First-principles data

At the WC level, SrS2 (space group I4/mcm, #140) shows a polycrystalline shear modulus in the Voigt-Reuss-Hill approximation of 31.20 GPa, an E_VRH of 78.89 GPa, an elastic stiffness coefficient c11 of 88.47 GPa, an elastic stiffness coefficient c12 of 58.52 GPa and an elastic stiffness coefficient c13 of 28.40 GPa.
At the DFT (PBE) level, Ni2CuSn (space group F-43m, #216) (P = 4 GPa) shows a lattice parameter along the a axis of 5.953 Å, a volumetric mass density of 9.434 g cm⁻³, an average nearest-neighbor distance of 2.578 Å, a shortest Ni–X distance (X in the first shell) of 2.578 Å, a maximum distance from Ni to its first-shell neighbors of 2.578 Å and a volume change of -2.552 %.
At the DFT (PBE) level, MgNa2SnSe4 (space group C2/m, #12) shows a ΔHf of -0.90 eV per atom.
At the SevenNet-l3i5 (machine-learned potential) level, Hf2TaTiO8 (space group Pmm2, #25) shows a volume of 11.0 Å^3/atom.
At the revPBE level, Co4GeSi3 (space group R3, #146) shows a volume of 11.5 Å^3/atom.
At the DFT (LDA) level, InGaPSb (space group P3m1, #156) shows a lowest q = 0 optical phonon frequency ν_opt (minus sign if imaginary) of 35.28 1/cm.
According to DFT (PBE), Sr2TiSnO6 (space group P4/mmm, #123) has a lowest q = 0 optical phonon frequency ν_opt (minus sign if imaginary) of -229.5 1/cm, an average ε∞ of 5.005, a long-wavelength index of refraction (isotropic average) of 2.237 and a birefringence Δn (ne − no) of 0.046.
At the DFT (LDA) level, Ga2AlBN4 (space group R3m, #160) shows a ΔHf of -0.99 eV per atom.
According to DFT (PBEsol), NaLiSe2 (space group P63/mmc, #194) has a volume of 21.6 Å^3/atom.
According to DFT (PBEsol), CaSn (space group Cmcm) has a mean density of states in a window of roughly ±0.2 eV centred on EF of 0.507 states/eV per atom and a temperature of fusion (T_fus) of 1177 K. When it is measured, the melting point is 987 °C, or 1260 K (incongruent).
According to DFT (PBE), Si2GeO6 (space group C2, #5) has a lattice parameter along the a axis of 8.808 Å, a b of 5.005 Å, a c lattice constant of 5.576 Å, a volumetric mass density of 3.038 g cm⁻³, an average nearest-neighbor distance of 1.645 Å and a ∠(a, c) of the conventional cell of 90.68 deg.
According to PET-OMat-S (machine-learned potential), Mg2CdZnO4 (space group P3m1, #156) (ε_biax = -1% in the (11-20) plane) has a strain energy per atom of 1.364 meV atom⁻¹ and a mean in-plane stress σ∥ (positive = tensile) of -1.616 GPa.
According to PET-OMAD-S+D3(BJ) (machine-learned potential), BaPbSn2O6 (space group Amm2) (-1% biaxial strain in the (001) plane) has a strain energy per atom of 2.617 meV atom⁻¹ and a mean in-plane stress σ∥ (positive = tensile) of -3.150 GPa.
According to MACE-MPA-0 (machine-learned potential), a 2D sheet of NbSe2 (+1.5% in-plane biaxial strain) (remark: without LO-TO splitting) has a highest optical phonon frequency at Γ of 287 1/cm.
According to DFT (PBEsol), LiZnN (space group F-43m) has a bulk modulus K of 126 GPa.
According to DFT (PBEsol), a 2D sheet of NaSbSeTe (uniaxial strain εxx = +2.4%, x ∥ shortest lattice vector) has a lattice parameter along the a axis of 4.329 Å, a b of 4.212 Å, an average nearest-neighbor distance of 2.756 Å, a thickness between the outermost atoms of 9.503 Å, a shortest Na–X distance (X in the first shell) of 3.019 Å and a maximum distance from Na to its first-shell neighbors of 3.261 Å.
According to r2SCAN+D3(BJ), trigonal Se (ε_biax = +2% in the (0001) plane) has a calculated smallest valence-to-conduction band gap at the same k-point of 1.449 eV. As measured, unstrained Se (P3221) has a smallest direct gap of 1.95 eV (at an unstated temperature).
According to DFT (r2SCAN), CsFeInF6 (space group Imma) has a maximum atom-resolved spin moment of 3.690 μ_B.
According to HSE06@PBE, a 2D sheet of GaTe has a calculated VBM–CBM gap of 2.02 eV.
According to PET-MAD-S 1.6 (machine-learned potential), pre-perovskite PbTiO3 (space group I4/m) has a volume of 14.7 Å^3/atom. Measurements on it find a volume of 14.65 Å³/atom (293 K, diffraction).
At the DFT (r2SCAN) level, CdZnTe2 (space group Pmn21) (+2% biaxial strain in the (001) plane) shows a volume of 32.6 Å^3/atom.
According to optB88-vdW, CoNi3Si8 (space group Pm-3m, #221) has a calculated VBM–CBM gap of 0.00 eV.
At the PET-OMAD-S (machine-learned potential) level, CdTiBi2 (space group R3m, #160) shows a bulk modulus K of 44 GPa.
According to PET-OMAD-S+D3(BJ) (machine-learned potential), InAlN2 (space group I-42d) has a ΔHf of -0.79 eV per atom.
At the DFT (LDA) level, MnFeCo6 (space group P4/mmm, #123) (remark: doubtful) shows a ΔHf of -0.01 eV per atom.
According to vdW-DF2, Ba2InNbO6 (space group P4/mmm, #123) has a calculated VBM–CBM gap of 0.31 eV.
According to PET-OMat-S+D3(BJ) (machine-learned potential), 4H-ZnS (ε_biax = +1.6% in the (10-10) plane) has a strain energy per atom of 4.071 meV atom⁻¹ and a mean in-plane stress σ∥ (positive = tensile) of 2.107 GPa.
According to DFT (PBEsol), Ca2LaCP (space group P4mm, #99) (ε_biax = -1.5% in the (001) plane) has a mean density of states in a window of roughly ±0.2 eV centred on EF of 0.089 states/eV per atom, a strain energy per atom of 2.900 meV atom⁻¹ and a mean in-plane stress σ∥ (positive = tensile) of -1.234 GPa.
At the PET-OMat-S (machine-learned potential) level, Cd4SSeTe2 (space group Pm, #6) (ε_biax = +1.5% in the (001) plane) shows a strain energy per atom of 2.770 meV atom⁻¹ and a mean in-plane stress σ∥ (positive = tensile) of 0.917 GPa.
According to DFT (r2SCAN), LiTaO3 (space group Cmcm, #63) has a ΔHf of -2.77 eV per atom. As measured, LiTaO3 (hexagonal, R3c) has a formation enthalpy of -1419.2 kJ/mol (298 K).
According to DFT (r2SCAN), HgBe5Te6 (space group Cm) has an average of the 4 shortest interatomic distances from the Be site of 2.472 Å.
According to DFT (PBEsol), Co3Cu3Sn2 (space group Pmm2, #25) has a volume of 12.9 Å^3/atom.